Computed values

## Nb2Mn in P-3m1, (0001) surface, 14.2 Å film
LDA results
remark: doubtful
calculated bandgap: 0.00 eV

## InGa2ScN4 in P3m1, (11-20)-oriented surface, 5.0 Å thick
PBEsol results
calculated bandgap: 1.00 eV

## GaAlS3 in Cc
HSE06@PBE results
calculated bandgap: 3.34 eV

## Mo in Im-3m, (001) surface, 4.7 Å film
PW91 results
calculated bandgap: 0.00 eV
lab value: bulk Mo (Im-3m): band gap = 0 eV (a metal, no gap)

## LaYO3 in P-3m1, (11-20)-oriented surface, 5.7 Å thick
PBEsol results
calculated bandgap: 2.42 eV

## trigonal Te in P3121, (0001) surface, 10.0 Å film
HSE03 results
calculated bandgap: 0.00 eV
lab value: bulk Te (hexagonal, P3121): band gap = 0.33 eV

## In3GaP4 in P1
HSE06@PBE results
calculated bandgap: 1.17 eV
lab value: In0.75Ga0.25P (P63mc): band gap = 1.6 eV (nanostructure, 10 K, photoluminescence assigned to band-to-band emission)

## HfTiSi4 in F222, (110)-oriented surface, 4.3 Å thick
PBEsol results
calculated bandgap: 0.00 eV

## PdAu2 in I4/mmm, (001)-oriented surface, 6.0 Å thick
PBE results
calculated bandgap: 0.00 eV

## TiNbO4 in Pc
HSE06 results
calculated bandgap: 0.00 eV

## SrIn2 in P6_3/mmc
RPBE+D3 results
calculated bandgap: 0.00 eV

## GeSiN2O in Cc
GW (G0W0@PBE) results
calculated bandgap: 5.97 eV